DFT results

Compound, Symmetry, System, Method, Remark, Volume [Å³ per atom], measured
Hf₂TiPd₂Ni₂Bi₄, "Pm, No. 6", P = 8 GPa, DFT (PBEsol), -, 19, -
PdPt₅, "C2/m, No. 12", -, PET-OMat-S (machine-learned potential), -, 16, -
ErCoC, "P4₂/mmc, No. 131", uniaxially strained by -1.6% along [100], MACE-MPA-0 (machine-learned potential), -, 15, -
GdPt3Ge, P4mm, -, r2SCAN meta-GGA, -, 19, -
In₄AlP₄Sb, "Imm2, No. 44", -, BLYP, -, 28, -
Pb2GaNbO6, Fm-3m, -, r2SCAN meta-GGA, -, 13, -
Ti3PtS6Se2, P3m1, -, rev-vdW-DF2, -, 20, -
C₄H₆N₂S₂Ge, "Pmmn, No. 59", -, SevenNet-l3i5+D3(BJ) (machine-learned potential), doubtful: it relaxed to a cell whose proportions differ from the given one's by over 8%, 13, -
Mg₈Al, "I4/mmm, No. 139", -, DFT (PBEsol), -, 22, -
KBiSTe, "R3m, No. 160", R3m atomic arrangement with 50% mixed pairs, DFT-LDA, -, 30, -
RbAg3F6, Cmmm, -, PET-MAD-S 1.6 (machine-learned potential), -, 17, -
Co₅Al₄Si, "P4/mmm, No. 123", -, r2SCAN meta-GGA, -, 11, -
V₂Pd₃Au₃, "Fmmm, No. 69", -, r2SCAN meta-GGA, -, 16, -
Co₃CuAl₂, "P3m1, No. 156", P = 1.5 GPa, r2SCAN meta-GGA, doubtful, 12, -
Sr2ScAgO6, Fm-3m, -, MACE-MPA-0 (machine-learned potential), -, 13, -
Sn4Si9C, Cm, -0.8% uniaxial strain along [001], GFN1-xTB (tight binding), -, 21, -
C₄H₃OsO₄P, "Cc, No. 9", -, rVV10, -, 14, -
Bi₄S₂SeTe₃, "Imm2, No. 44", -, BEEF-vdW, -, 32, -
Ba₅CuZn₄, "P4/mmm, No. 123", -, GAM, -, 37, -
Ba₃AsClBr₂, "P4/mmm, No. 123", -, r2SCAN meta-GGA, -, 40, -
Co3Ru7, C2/m, -, PET-OMat-S (machine-learned potential), -, 13, -
LuSbO₄, "I4₁/a, No. 88", -, r²SCAN+D3(BJ), -, 12, -
Ti₂Ta₅, "I4/mmm, No. 139", -, SG4, -, 17, -
Pt2PdFe9, P4/mmm, -0.5% uniaxial strain along [001], EAM (force field), -, 12, -
CaAgAsS4, I-4, I-4 order with 100% unlike pairs, r2SCAN meta-GGA, -, 28, -
Al₂GaP₂As, "Immm, No. 71", P = 10 GPa, r2SCAN meta-GGA, -, 16, -
Cd6S2SeTe3, Cm, +1% biaxial strain in the (001) plane, MS2, -, 30, -
RuNi₃Cu₄, "Cmm2, No. 35", -, MACE-MPA-0 (machine-learned potential), -, 12, -
BaSnCuSe₃, "P2₁/m, No. 11", -1% biaxial strain parallel to (010), MACE-MPA-0 (machine-learned potential), -, 28, -
AuNiSn, "P6̄2m, No. 189", -, r2SCAN meta-GGA, -, 17, -
Ni3Sn-type Ti₃In, -, +1% biaxial strain parallel to (0001), SOGGA11, -, 19, -
AlB2-type ZrB₂, -, -, HSEsol, -, 10, volume = 10.18 Å³/atom (diffraction)